Simulation summary

According to SevenNet-0 (machine-learned potential), ordered Ba$_2$Hg$_{0.5}$Cd$_{0.5}$Sn (space group R$\bar{3}$m, rhombohedral) has a lowest zone-centre optic mode frequency (negative when imaginary) of 25.90 cm^-1.
At the GGA-PBE level, ordered Sn$_{0.125}$Si$_{0.875}$C (space group R3m, rhombohedral) (uniaxial ε_[11$\bar{2}$0] = +2%, ε$_⊥$ = 0) shows a mean nearest-neighbour (NN) spacing of 1.908 angstrom, a minimum first-shell coordination distance d$_{min}$ of Sn of 2.066 angstrom and a longest Sn–X distance (X = first-shell neighbor) of 2.219 angstrom.
According to r2SCAN meta-GGA, a sheet of Hf3S5Se has an electron effective mass of 0.45 m0.
At the GLLB-SC level, ordered Ba$_{0.5}$Sr$_{0.5}$TiO$_3$ (space group P4/mmm, tetragonal) shows an electron effective mass of 0.76 m0.
According to r2SCAN meta-GGA, TaNb6N7 (space group R-3) (at 9 GPa) has a volumetric change of -2.693 %.
According to GGA-PBEsol, B$_2$CS (space group R3m, rhombohedral) (3 GPa) has a lowest zone-centre optic mode frequency (negative when imaginary) of 279.9 cm^-1.
According to PET-OMAD-S+D3(BJ) (machine-learned potential), scandium triiodide (ScI$_3$) (space group P$\bar{3}$1m, trigonal) has an atomic volume of 33 Å^3/atom.
According to MACE-MPA-0+D3(BJ) (machine-learned potential), La$_4$Y$_2$O$_9$ (space group C2/m, monoclinic) ((100) in-plane biaxial strain of -0.75%) has an atomic volume of 15 Å^3/atom.
At the GGA-PBE level, LiFeNbO$_4$ (space group Imma, orthorhombic) shows a longest O–X distance (X = first-shell neighbor) of 2.211 angstrom.
According to DFT-LDA, ordered GaTe$_{0.375}$Se$_{0.25}$S$_{0.375}$ (space group P4mm, tetragonal) has a N(E) within ~0.4 eV of E$_F$ of 0.359 states/eV per atom.
At the MACE-MPA-0 (machine-learned potential) level, MgGeNBi (space group P3m1, trigonal) shows a Hill shear modulus of 11.21 GPa, a Hill Young's modulus E$_H$ of 30.27 GPa, an elastic stiffness coefficient c$_{11}$ of 58.96 GPa, an elastic stiffness coefficient c$_{12}$ of 29.46 GPa, an elastic stiffness coefficient c$_{13}$ of 19.99 GPa and an elastic stiffness coefficient c$_{33}$ of 49.31 GPa.
According to GGA-PBE, AlBN$_2$ (space group Cm, monoclinic) (+1% (001) biaxial strain, out-of-plane dimension fixed) (remark: without LO-TO splitting) has an ω$_{max}$(Γ) of 1105 cm^-1.
According to GLLB-SC, CO2 (space group P3221) (at 10 GPa) has an orientationally averaged effective hole mass (harmonic average) of 2.145 m0.
At the r2SCAN meta-GGA level, Ca$_2$Cu$_2$VO$_5$ (space group Cmmm, orthorhombic) shows a maximum spin magnetic moment on a single atom of 1.330 μB.
According to PBEsol0, ordered GaTe$_{0.25}$Se$_{0.25}$S$_{0.5}$ (space group P3m1, trigonal) has a calculated E$_g$^dir of 1.651 eV.
According to RPBE, zinc-blende Si$_{0.5}$Ge$_{0.5}$ has a calculated bandgap of 0.7 eV. Experiment gives Si0.5Ge0.5 (alloy, amorphous) an optical gap of 1.45 eV (film, hydrogenated a-Si,Ge:H, about 50 at.% Ge, glow discharge, Tauc plot).
At the GGA-PBEsol level, ordered CdS$_{0.5}$Se$_{0.5}$ (space group P3m1, trigonal) (keeping the Hg$_2$SSe lattice) shows a mean nearest-neighbour (NN) spacing of 2.579 angstrom and a ⟨d$_{NN}$⟩ (Cd site, 4-fold coordination) of 2.607 angstrom.
At the GGA-PBEsol level, cubic BFO shows a density ρ of 9.452 g/cm^3, a mean nearest-neighbour (NN) spacing of 2.058 angstrom, a lattice constant a of 3.802 angstrom and a ⟨d$_{NN}$⟩ (Fe site, 6-fold coordination) of 1.901 angstrom. Measurements on BiFeO3 (R3c) find a density of 8.37 g/cm³.
According to r²SCAN+rVV10, Sn$_3$CdO$_4$ (space group P4mm, tetragonal) has a calculated bandgap of 0.2 eV.
At the GGA-PBE level, hexagonal close-packed tin (1.5 GPa) shows an atomic volume of 27 Å^3/atom. Experiment gives Sn (I41/amd) at ambient pressure a volume of 27.06 Å³/atom (298 K, diffraction).
At the DFT-LDA level, ordered Cd$_{0.5}$Zn$_{0.5}$O (space group P$\bar{4}$m2, tetragonal) (uniaxial strain ∥ [100]: -0.75%) shows a strain energy of 0.152 meV per atom and a uniaxial stress (+ tensile, − compressive) of -0.620 GPa.
At the RPBE level, Hf$_6$TaB$_7$ (space group C2/m, monoclinic) shows a N(E) within ~0.4 eV of E$_F$ of 0.489 states/eV per atom.
According to PBE+D3(BJ), ordered MoS$_{1.5}$Se$_{0.5}$ (space group P3m1, trigonal) (uniaxial strain ∥ [1$\bar{1}$00]: +2.4%) has a calculated bandgap of 0.6 eV. Experiment gives MoS1.5Se0.5 (alloy, P63/mmc) an optical gap of 1.79 eV (1 layer, photoluminescence).
According to r2SCAN meta-GGA, cubic perovskite cesium cadmium fluoride has an atomic volume of 18 Å^3/atom.
At the optB88-vdW level, ordered SnSi$_{1.5}$Ge$_{0.5}$C$_2$ (space group R3m, rhombohedral) shows a N(E) within ~0.2 eV of E$_F$ of 0.178 states/eV per atom.
According to DFT-LDA, ordered WS$_{1.5}$Te$_{0.5}$ (space group P3m1, trigonal) (remark: doubtful: it includes the strain energy of another functional's geometry) has an enthalpy of formation of -0.8 eV per atom.
At the optB88-vdW level, CaPdCoSb2 (space group I-4m2, #119) (on the lattice of CaPdCoAs2) shows a N(E) within ~0.4 eV of E$_F$ of 0.668 states/eV per atom and a maximum spin magnetic moment on a single atom of 0.631 μB.
According to GGA-PBE, IrNiGeSi (space group Pmn2$_1$, orthorhombic) (+1.5% shear deformation between [010] and [001]) has a N(E) within ~0.2 eV of E$_F$ of 0.184 states/eV per atom.
According to GGA-PBE, TaWCo$_6$ (space group P4/mmm, tetragonal) (remark: doubtful) has a total magnetic moment per atom of 0.1 Bohr magnetons per atom.
According to GGA-PBE, LaHfTaO$_6$ (space group P312, trigonal) has an atomic volume of 15 Å^3/atom.
According to revPBE+D3(BJ), In2PI (space group R-3m) (at 4.5 GPa) has a N(E) within ~0.2 eV of E$_F$ of 0.442 states/eV per atom and an avg. Fermi velocity v$_F$ of 7.023 10⁵ m/s.
At the GGA-PBEsol level, LiInTe2 (space group Imma) shows a bulk modulus of 40 GPa.